Compound & Symmetry & System & Theory & Remark & Result & expt. \\
\hline
β-InSe & - & 2D sheet, 2 layers & LDA & - & calculated smallest direct gap 0.954 eV & bulk InSe (P63/mmc): band gap = 1.34 eV (12 K, photoluminescence) \\
Si5C3 & P-43m & - & PET-OMat-S (machine-learned potential) & - & formation energy 0.14 eV per atom & - \\
PtSeTe & P3m1, trigonal & 2D sheet, 4 layers & r²SCAN+D3(BJ)-ATM & doubtful & work function 4.19 eV & - \\
ZrTa$_4$C$_5$ & C2/m, monoclinic & V$_{Ta}^{0}$ center (site 2 of 2), 30-atom cell & PBE & - & mean outward shift of the defect site's first shell of neighbours 0.066 Å; largest shift of a host atom 0.086 Å & - \\
ordered Sn$_{0.75}$Ge$_{0.25}$O$_2$ & P2, monoclinic & Ti$_{Sn}$ center (site 2 of 3), 1 in 6 & PET-OMat-S (machine-learned potential) & - & substitution energy -4.20 eV & - \\
ordered Ga$_{0.5}$Al$_{0.5}$N & P3m1, trigonal & (11-20)-oriented surface, 4.7 Å film & PBEsol & - & ionization potential 5.51 eV & - \\
A-type Gd$_2$O$_3$ & - & (0001)-oriented surface, 11.7 Å film & MACE-MPA-0 (machine-learned potential) & - & surface energy 0.79 J/m² & - \\
rock-salt HfC & Fm-3m, cubic & N$_{C}$ center, 1 in 16 & r²SCAN & - & density of states within about 0.4 eV of the Fermi level 0.121 states/eV per atom & - \\
BiGaO$_3$ & C2/m, monoclinic & (001)-oriented surface, 13.8 Å film & PBE & doubtful & shortest distance between two atoms 1.949 Å & - \\
Cd4SnSiO8 & F-43m & - & PBE & - & lattice constant a 9.057 Å & - \\
AsI$_3$ & - & Cd$_{As}$ center in a sheet, 1 in 8 & SevenNet-0 (machine-learned potential) & - & substitution energy -1.24 eV & - \\
Ta$_2$O$_5$ & Cmmm, orthorhombic & (010)-oriented surface, 6.6 Å film & HSE06@PBE & - & electron affinity 3.12 eV & Ta2O5 (phase not stated): electron affinity = 3.3 eV \\
2H-MoTe$_2$ & - & 2D sheet, 3 layers & LDA & - & cleavage energy 0.24 J/m² & - \\
InAl5P6 & P3m1 & C substituting for P (site 3 of 6), 16.7% C & PBEsol & - & lattice constant a 3.791 Å; lattice constant c 18.89 Å; mean distance from the doped site to its 4 nearest neighbours 2.152 Å; change in volume per atom -7.737 % & - \\
CoAl$_4$ & R-3m, rhombohedral & (10-11)-oriented surface, 7.3 Å film & PW91 & - & calculated band gap 0.00 eV & - \\
ordered Cd$_{0.5}$Zn$_{0.5}$Se & P3m1, trigonal & (11-20)-oriented surface, 4.1 Å film & PBEsol & - & ionization potential 5.99 eV & - \\